Task: estimate the vdW-DF3-opt2 result for Cs₂YScS₄ (space group No. 164).
Answer: conduction-band effective mass 0.58 m_0

Q: What does r2SCAN give for Bi2Se3 (space group R-3m) (at 2 GPa)?
A: The V/N is 26.6 A^3/atom.
Experiment gives Bi2Se3 (R-3m) at ambient pressure a volume of 28.38 Å³/atom (diffraction).

Task: estimate the HSE06+D3 result for C6H6S6 (space group P21/c).
Answer: calculated E_g 3.54 eV

Task: estimate the HSE06 result for La₂NiS₄ (space group No. 69).
Answer: ΔH_f -1.91 eV/atom